Calculated properties

| formula | symmetry | case | experiment | theory | remark | result |
|---|---|---|---|---|---|---|
| CsCl-type CoFe | - | (110) slab, 11.9-Å-thick slab | - | DFT-PBE | - | D(E) averaged from about 0.2 eV below to about 0.2 eV above E_F 0.585 states/eV per atom; spin polarization P close to the Fermi level -50.20 %; largest atomic spin magnetic moment 2.919 μB |
| SnGeO4 | P-421m | (100) surface, 4.6 Å film | - | DFT-PBEsol | - | conduction band minimum below the vacuum level 5.9 eV |
| In4GaAlP6 | Pm | - | - | DFT-PBE | - | computed bandgap 0.8 eV |
| β1-PdZn | - | (101) slab, 8.9-Å-thick slab | - | DFT-PBE | doubtful | D(E) averaged from about 0.2 eV below to about 0.2 eV above E_F 0.304 states/eV per atom |
| D03 TaW3 | - | (110) slab, 4.5-Å-thick slab | - | DFT-PBEsol | - | E_surf 3.3 J m⁻² |
| trigonal Al3NPAs | P3m1, no. 156 | (11-20) slab, 7.3-Å-thick slab | - | PBE+D2 | - | E_vac − E_VBM 5.3 eV |
| rhombohedral Al2NP | R3m, no. 160 | (11-20) slab, 8.6-Å-thick slab | - | rSCAN | - | E_vac − E_VBM 5.2 eV |
| Cu2InAlO4 | C2/m | - | - | DFT-PBEsol | doubtful | static dielectric constant κ 9 |
| fluorite-type Al2Cu | - | (110) slab, 6.1-Å-thick slab | - | DFT-PBEsol | - | E_surf 1.5 J m⁻² |
| Hg2ZnTe3 | Imm2 | (010) surface, 13.8 Å film | - | rSCAN | doubtful: it includes the strain energy of another functional's geometry | E_surf 0.2 J m⁻² |
| rhombohedral FePd (iron palladium) | R-3m, no. 166 | neutral missing iron atom (v_Fe), 32-atom host supercell | - | DFT-PBEsol | - | D(E) averaged from about 0.4 eV below to about 0.4 eV above E_F 0.975 states/eV per atom; spin polarization P close to the Fermi level -61.90 %; net magnetic moment of the simulation cell (spin only) 47.81 μB; largest atomic spin magnetic moment 2.911 μB |
| Ni (nickel) | - | - | ordered moment = 0.6 μB (fcc, for Ni, 0 K, neutron diffraction) | DFT-r2SCAN | - | D(E) averaged from about 0.4 eV below to about 0.4 eV above E_F 1.160 states/eV per atom; spin polarization P close to the Fermi level -74.50 %; largest atomic spin magnetic moment 0.756 μB |
| Fe3Sn | Fm-3m | (110) surface, 8.4 Å film | - | DFT-PBEsol | - | vacuum work function 4.6 eV |
| rhombohedral ScZnAlO4 | R3m, no. 160 | - | - | MACE-MPA-0 (machine-learned potential) | - | lowest zone-center optical phonon frequency (negative if imaginary) 104.4 1/cm |
| monoclinic HSnPO3 | Cc, no. 9 | atomically thin sheet, 1-layer slab | - | TPSS | - | conduction band minimum below the vacuum level 1.9 eV |
| MnWO4 | P2/c | (001) surface, 10.0 Å film | - | DFT-PBE | - | largest atomic spin magnetic moment 4.499 μB |
| cubic WMn2Sn | Fm-3m, no. 225 | (110) slab, 8.6-Å-thick slab | - | DFT-PBE | doubtful | mean distance to the closest neighbouring atom 2.489 angstrom; geometric slab thickness excluding atomic radii 7.329 angstrom; minimum nearest-neighbour distance 2.433 angstrom |
| rhombohedral ordered Mg0.5Zn0.5O | R3m, no. 160 | (11-20) slab, 9.7-Å-thick slab | - | DFT-PBEsol | - | conduction band minimum below the vacuum level 3.7 eV |
| cubic Laves phase Au2Bi | - | neutral bismuth antisite on the gold site (Bi_Au), Bi-rich limit, 24-atom supercell | - | PET-OMAD-S (machine-learned potential) | - | defect formation enthalpy ΔH_f 0.7 eV |
| In4P3Sb | P-43m | - | - | LAK | - | average electron effective mass 0.06 m_0 |
| monoclinic ZrWO4 | Pc, no. 7 | - | - | SevenNet-0 (machine-learned potential) | - | cell volume per atom 12 Å³/atom |
| orthorhombic tungsten(IV) telluride | - | atomically thin sheet, 1-layer slab | - | PBE+D3(BJ) | doubtful: the average over energy may be far from the value at the Fermi level itself, and can even change the other way | D(E) averaged from about 0.2 eV below to about 0.2 eV above E_F 0.172 states/eV per atom |
| GeSi2N4 | P21/m | (010) surface, 7.5 Å film | - | HSE06@PBE | - | computed direct band gap 2.177 eV |
| cubic Co5O8 | F-43m, no. 216 | - | - | DFT-PBEsol | doubtful | D(E) averaged from about 0.4 eV below to about 0.4 eV above E_F 0.664 states/eV per atom; spin polarization P close to the Fermi level -53.46 % |
| ScCd3 | - | (0001) film, about 7 Å thick | - | DFT-PBEsol | - | vacuum work function 4.1 eV |
| θ-Al2O3 | C2/m | (001) surface, 5.5 Å film | Al2O3 (phase not stated): mean surface energy = 0.905 J/m² (face) | MACE-MPA-0+D3(BJ) (machine-learned potential) | - | E_surf 1.2 J m⁻² |
| orthorhombic PtPdSi2 | Pmn21, no. 31 | (010) slab, 16.7-Å-thick slab | - | RPBE | - | vacuum work function 4.8 eV |
| orthorhombic Mo2CoNi | Pmmm, no. 47 | (110) slab, 8.6-Å-thick slab | - | DFT-PBEsol | - | computed bandgap 0.0 eV |
| rhombohedral CdSnAs2 (cadmium tin diarsenide) | R-3m, no. 166 | (11-20) slab, 6.0-Å-thick slab | - | DFT (LDA) | - | D(E) averaged from about 0.2 eV below to about 0.2 eV above E_F 0.780 states/eV per atom |
| Ta2VC3 | Immm | - | - | DFT-PBE | doubtful: it includes the strain energy of another functional's geometry | formation energy from the elements -0.5 eV atom⁻¹ |
| molybdite (molybdic oxide) | - | atomically thin sheet, 1-layer slab | MoO3 (orthorhombic alpha-MoO3, Pnma): smallest direct gap = 3.2 eV (nanostructure, diffuse reflectance spectroscopy) | PBE0@PBE | - | computed direct band gap 4.826 eV |
| hexagonal TiMoS4 | P-6m2, no. 187 | neutral missing sulfur atom (v_S) (next to 3 Mo), 24 atoms per supercell, pure elements as reference | - | r2SCAN+rVV10 | doubtful: it includes the strain energy of another functional's geometry | defect formation enthalpy ΔH_f 3.5 eV |